DFT results

According to HSE, the rubidium zinc sulfide Rb2Zn3S4 (Ibam) has a computed VBM–CBM gap of 3.92 eV. According to HSE06+D3, strontium chlorofluoride (R-3m) has a computed VBM–CBM gap of 6.86 eV. At the r²SCAN level, NaBi(BO3)2 (R-3c) shows a computed VBM–CBM gap of 2.16 eV. According to r2SCAN+rVV10, AgPbOBr (P4/nmm) has a computed VBM–CBM gap of 1.05 eV. According to GGA-PBE, Y2Hf5O13 (P1) has a computed VBM–CBM gap of 4.29 eV. According to r²SCAN, cobalt(III) fluoride (C2/c) has a computed VBM–CBM gap of 1.07 eV. According to GGA-PBE, the nickel sulfide NiS3 (P2_1) has a computed VBM–CBM gap of 0.68 eV. At the DD-r2SCANH with spin-orbit coupling level, the indium gallium bromide In3GaBr4 (Pmm2) shows a computed VBM–CBM gap of 1.38 eV. According to HSE, potassium tetrachloropalladate (P4/mmm) has a computed VBM–CBM gap of 3.15 eV. In experiments on it, the optical gap is 1.83 eV (single crystal, 8 K, optical absorption). According to r2SCAN+rVV10, CaPbMgCl6 (P-6) has a computed VBM–CBM gap of 3.28 eV. According to HSE, Ca3C3Cl2 (C2/m) has a computed VBM–CBM gap of 2.06 eV. According to r2SCAN+rVV10, MgHg3Se4 (I-42m) has a computed VBM–CBM gap of 0.30 eV. At the r²SCAN level, the hafnium cadmium nitride Hf2CdN (P6_3/mmc) shows a computed VBM–CBM gap of 0.00 eV. At the r2SCAN+rVV10 level, Be(NH2)Br (C222_1) shows a computed VBM–CBM gap of 5.59 eV. According to r²SCAN, copper metavanadate (P-1) has a computed VBM–CBM gap of 1.35 eV. According to DD-RSH-CAM with spin-orbit coupling, the gallium aluminum arsenide GaAlAs2 (R3m) has a computed VBM–CBM gap of 1.95 eV.